[HSE06] TiTaSi2, (010)-oriented slab, thickness: approx. 10 Å, indexing: ordered cell (remark: doubtful: this k-mesh is coarse for a metal): workfunction = 4.14 eV
[PBEsol] In3AsSb2 [P3m1, trigonal], (11-20) surface plane, 6.8 Å thick: electron affinity (EA) = 4.50 eV
[PET-OMAD-S (machine-learned potential)] rocksalt ZnO [Fm-3m, cubic], (001) surface plane, 10.8 Å thick: surface energy per unit area = 0.69 J m⁻²
[LDA] ordered Cs2Sn0.5Ge0.5I0.5Cl5.5 [Cm, monoclinic]: directional harmonic mean hole mass ⟨1/mh*⟩⁻¹ = 1.311 m_0
[HSE06] ordered PbS0.5Se0.5 [P3m1, trigonal], (11-20) surface plane, 4.2 Å thick: calculated band gap Eg = 1.89 eV; vs observed: bulk PbS0.5Se0.5 (alloy, Fm-3m): band gap 0.33 eV (300 K)
[PBE+D3] wurtzite CdS [P63mc, hexagonal], (11-20) surface plane, 10.5 Å thick: ionisation energy = 6.06 eV; vs observed: CdS (P63mc): ionisation energy 7.26 eV (photoemission)
[PBE] HfO2, (001)-oriented slab, thickness ~8 Å, Se replacing the outermost O atoms: electron affinity (EA) = 4.72 eV
[r2SCAN] TiRu2Cu [P4/mmm], (110) surface, 6.5 Å film (remark: doubtful: it includes the strain energy of another functional's geometry): surface energy per unit area = 2.21 J m⁻²
[PBEsol] Lu4S5O [C2, monoclinic], As substituting for S (site 3 of 3), 20% As substitution: net spin magnetic moment per cell = 0.928 μ_B, maximum site-projected spin moment = 0.327 μ_B
[PET-OMat-S (machine-learned potential)] Co2MoTiSi2 [Pmc21, orthorhombic] (remark: without LO-TO splitting): highest phonon wavenumber at q = 0 (without LO–TO splitting) = 460 cm⁻¹
[PBEsol] AlYSi [Cmcm, orthorhombic], (100) surface plane, 8.0 Å thick: calculated band gap Eg = 0.00 eV
[PBE+rVV10L] B2Te5 [I4/m], Ge substituting for B, 1 in 8 (remark: doubtful): net spin magnetic moment per cell = 0.177 μ_B, maximum site-projected spin moment = 0.015 μ_B
[r²SCAN+rVV10] WNb4CN4 [P3m1, trigonal], neutral N vacancy defect (site 3 of 4), 40-atom supercell, referenced to the pure elements (remark: doubtful: it includes the strain energy of another functional's geometry): E_f = 3.96 eV
[LDA (VWN)] MnP-type PdGe [Pnma]: DOS within ~0.4 eV of EF = 0.271 states/eV per atom
[HSE06@PBE] monoclinic Ga2S3 [Cc, monoclinic]: calculated minimum direct energy gap = 2.768 eV; vs observed: band gap 3.2 eV
[PBE+D3(BJ)] LiOH [P4/nmm, tetragonal], Pd substituting for Li, (001)-oriented, in-plane biaxial strain of -1%, 1 of 8 sites doped: length of lattice vector a = 3.471 Å, lattice parameter c = 3.931 Å, average of the 4 shortest interatomic distances from the doping site = 2.177 Å, volume change per atom = -4.286 %
[PBEsol] Ni2CuAl3 [Cmmm], neutral Cu vacancy, 24-atom cell: DOS within ~0.4 eV of EF = 0.321 states/eV per atom
[revTPSS] P-AuBr, ultrathin sheet, 2L: calculated minimum direct energy gap = 1.881 eV
[PBE+D3(BJ)] 1T-VTe2, ultrathin sheet, 4L: average nearest-neighbor distance = 2.674 Å, out-of-plane distance between the outermost atoms = 22.74 Å, mean interlayer spacing ⟨d⟩ = 6.421 Å
[PBE] open-framework Si (Si24) [Cmcm, orthorhombic], neutral native Si interstitial, 36-atom simulation cell (remark: doubtful): net spin magnetic moment per cell = 0.196 μ_B, maximum site-projected spin moment = 0.026 μ_B
[LDA] Hf3Ge2 [P4/mbm], (100) surface, 3.5 Å film: workfunction = 4.24 eV
[HSE06] ordered W0.5Mo0.5Se2 [Pmmn, orthorhombic], ultrathin sheet, layer number N = 1: electron affinity (EA) = 3.53 eV
[PBEsol] HfSiC2 [P3m1, trigonal], (11-20) surface plane, 5.0 Å thick (remark: doubtful: it includes the strain energy of another functional's geometry): surface energy per unit area = 1.92 J m⁻²
[PBEsol+D3(BJ)] InB2P3 [Imm2], (100) surface, 6.8 Å film (remark: doubtful: it includes the strain energy of another functional's geometry): surface energy per unit area = 1.28 J m⁻²